## VC in P-6m2
PBE results
atomic volume: 9.3 A^3/atom
expt.: VC (Fm-3m): volume 9.14 Å³/atom (diffraction)

## hexagonal Au2 Cu1 Sn3 in P63/mcm, +2% biaxial strain in the (0001) plane
PET-MAD-S 1.6 (machine-learned potential) results
atomic volume: 22.1 A^3/atom

## rhombohedral Hf3 N2 in R3m, +0.8% biaxial strain in the (10-10) plane
CHGNet 0.3.0 (machine-learned potential) results
atomic volume: 14.2 A^3/atom

## rhombohedral Al3 Ga1 O6 in R3
MACE-MPA-0 (machine-learned potential) results
atomic volume: 9.0 A^3/atom

## orthorhombic Mg1 O4 Zn3 in Amm2, -2.4% uniaxial strain along [010]
rigid-ion Morse (force field) results
atomic volume: 11.7 A^3/atom

## hexagonal C2 Nb1 Ta1 in P-6m2, -0.8% biaxial strain in the (0001) plane
PBEsol results
atomic volume: 12.7 A^3/atom

## trigonal S1 Se3 Sn2 in P-3m1, P-3m1 order with 25% unlike pairs
PBEsol+D3(BJ) results
remark: doubtful: it relaxed to a cell whose proportions differ from the given one's by over 8%
atomic volume: 23.3 A^3/atom

## zinc-blende AlAs in F-43m, -1.5% uniaxial strain along [111]
MACE-MPA-0 (machine-learned potential) results
atomic volume: 23.2 A^3/atom
expt.: unstrained AlAs (F-43m): volume 22.67 Å³/atom (diffraction)

## CuSn3O4 in P4mm, +3% biaxial strain in the (001) plane
rev-vdW-DF2 results
atomic volume: 17.2 A^3/atom

## Ca2TiGeO6 in R3
PBE results
atomic volume: 12.2 A^3/atom

## tetragonal As2 O3 in P42/mcm
PBEsol results
atomic volume: 12.5 A^3/atom
expt.: As2 O3 (P21/c): volume 15.41 Å³/atom (diffraction)

## triclinic O4 Sc1 Ta1 in P-1
SevenNet-l3i5 (machine-learned potential) results
atomic volume: 11.2 A^3/atom

## rhombohedral C1 Si6 in R3m, -2.25% uniaxial strain along [11-20]
GFN1-xTB (tight binding) results
atomic volume: 19.6 A^3/atom

## monoclinic Cd1 Ni1 Te2 in Cm
PBE results
atomic volume: 29.5 A^3/atom

## Tl in Im-3m
CHGNet 0.3.0 (machine-learned potential) results
atomic volume: 31.4 A^3/atom
expt.: volume 29.25 Å³/atom (diffraction)

## hexagonal Be2 Cl1 N2 Sc1 in P-6m2
PBE results
atomic volume: 10.7 A^3/atom

## cubic As1 Cu1 Zn1 in F-43m
PBEsol results
atomic volume: 16.4 A^3/atom

## tetragonal Cd1 Hg2 Te4 Zn1 in P-42m, +3% uniaxial strain along [001]
LDA results
atomic volume: 32.0 A^3/atom

## trigonal Ga3 In5 Se8 in P3m1
r2SCAN+D3(BJ) results
atomic volume: 27.6 A^3/atom

## GeSi3 in P-4m2, -3% biaxial strain in the (100) plane
MACE-MPA-0 (machine-learned potential) results
atomic volume: 20.2 A^3/atom

## orthorhombic Cr1 O3 Y1 in Pnma, -1% biaxial strain in the (100) plane
r2SCAN results
remark: not the ground state
atomic volume: 10.9 A^3/atom

## trigonal C1 Nb1 Si1 Sn1 in P3m1
r2SCAN results
atomic volume: 18.5 A^3/atom

## orthorhombic C1 Hf2 Si1 in Pmmn
MACE-MPA-0 (machine-learned potential) results
atomic volume: 15.6 A^3/atom

## Cu2O in Pn-3m
PBE+D3 results
atomic volume: 13.2 A^3/atom
expt.: volume 12.97 Å³/atom (diffraction)